Simulation summary

Q: What does DFT-PBE give for Al4P3As in Amm2, #38 (biaxial ε∥ = +1%, (001) plane)?
A: The mean atomic volume is 22 A^3/atom.

Q: What does rev-vdW-DF2 give for PbSi5C5Sn in P3m1, #156 (at p = 1 GPa)?
A: The mean atomic volume is 14 A^3/atom.

Q: What does DFT-PBE give for Zr2LaNaO6 in I-42m, #121 (biaxial ε∥ = -1.5%, (001) plane)?
A: The mean atomic volume is 14 A^3/atom.

Q: What does DFT-PBEsol give for SnSiO4 in Cmmm, #65?
A: The mean atomic volume is 10 A^3/atom.

Q: What does DFT-r2SCAN give for SnSi5Ge6 in C2, #5?
A: The mean atomic volume is 22 A^3/atom.

Measurements on BP (F-43m) find a volume of 11.68 Å³/atom (diffraction).
Task: estimate the PET-OMAD-S (machine-learned potential) result for c-BP.
Answer: mean atomic volume 12 A^3/atom

Experiment gives RuBaO3 (R-3m) a volume of 13.78 Å³/atom (diffraction).
Task: estimate the RPBE result for 3C-RuBaO3 (remark: doubtful).
Answer: mean atomic volume 14 A^3/atom

Q: What does DFT-PBEsol give for Ta3Nb3AsP5 in Cm?
A: The mean atomic volume is 16 A^3/atom.